Compound	Symmetry	Case	experiment	Theory	Remark	Result
PdAu₇	Fm-3m	-	-	HSE	-	density of states within about 0.2 eV of the Fermi energy 0.223 states/eV per atom
FrCs₃Br₄	Cmmm	-	-	r²SCAN	-	theoretical minimum direct band gap 4.759 eV
PbHg₄S₅	Imm2	-	-	r²SCAN	-	conduction-band effective mass 0.68 m₀
AuAgCu₂	I4/mmm	-	-	GGA-PBEsol	-	orientation-averaged ρλ product 8.179 10⁻¹⁶ Ω m²; resistivity–mean free path product in the basal plane 8.264 10⁻¹⁶ Ω m²; bulk resistivity × MFP, c direction 8.014 10⁻¹⁶ Ω m²; isotropic Poisson ratio (VRH) 0.387; aggregate compressional wave velocity V_P 4.025 km s⁻¹; aggregate shear-wave velocity V_S 1.730 km s⁻¹
NbS₂	C2/m	-	NbS2 (phase not stated): band gap = 0 eV (a metal, no gap)	EV93	-	theoretical band gap 0.0 eV
NiAl₂	P-3m1	-	-	r2SCAN+rVV10	-	resistivity–mean free path product in the basal plane 10.14 10⁻¹⁶ Ω m²; bulk resistivity × MFP, c direction 9.028 10⁻¹⁶ Ω m²
OsTlOCl₄	C2/m	-	-	rVV10	without LO-TO splitting	ω_max(Γ) 734 1/cm
Li2BaSiO4	I-42m	-	-	SevenNet-l3i5 (machine-learned potential)	-	C44 29.13 GPa; isotropic Poisson ratio (VRH) 0.309; aggregate compressional wave velocity V_P 5.612 km s⁻¹; aggregate shear-wave velocity V_S 2.951 km s⁻¹; Debye temperature from elastic wave velocities 419.8 K
LaYCo	Immm	at 2 GPa	-	HSE	-	mean atomic volume 25 Å^3/atom
Hf₂NbAl	P4/mmm	fixed Hf₂ZrAl cell	-	PBEsol+DMFT	-	largest long-lived d-shell local moment in the paramagnetic state 0.223 μB; largest instantaneous d-shell magnetic moment 1.743 μB; m*/m_band 1.088
HfPdNi	I4mm	-	-	HSE	doubtful: it includes the strain energy of another functional's geometry	E_form -0.7 eV per atom
Sc₂AsSe	P6₃/mmc	-	-	GGA-PBEsol	-	electrical resistivity at 300 K 25 μΩ·cm
CuNO3	R-3c	-	-	HSE	-	theoretical minimum direct band gap 1.533 eV
CuAlBr₄	I-4	-	-	r2SCAN+D4	-	ε_s 5
Zn₄SSe₂Te	C2/m	-	-	r2SCAN+SOC	doubtful: it includes the strain energy of another functional's geometry	E_form -0.5 eV per atom
Si7Ge9	P3m1	+0.8% uniaxial strain along [0001]	-	Tersoff (force field)	without LO-TO splitting	ω_max(Γ) 501 1/cm
LaZn2P2	I4/mmm	-	-	GGA-PBEsol	-	electrical resistivity at 300 K 34 μΩ·cm
L12 Pd₃Sn	-	-	-	vdW-DF3-opt1	without LO-TO splitting	ω_max(Γ) 212 1/cm
Ti₂FeIr₂PdAl₂	P-4m2	-	-	r²SCAN	without LO-TO splitting	ω_max(Γ) 356 1/cm
BaSrScSbO₆	Cm	-	-	GAM	doubtful	hole effective mass m_h* harmonically averaged over directions 1.422 m₀
zinc-blende CdS	-	-	volume = 24.81 Å³/atom (diffraction)	GGA-PBEsol	-	mean atomic volume 25 Å^3/atom
Ba₂BeN₂	I4/mmm	-	-	GGA-PBEsol	-	mean atomic volume 20 Å^3/atom
Ta2NbWRu2	Cmmm	-	-	GGA-PBEsol	-	K_0 267 GPa
Ni₉FeSn₂	Immm	-	-	PET-OMat-S (machine-learned potential)	-	mean atomic volume 12 Å^3/atom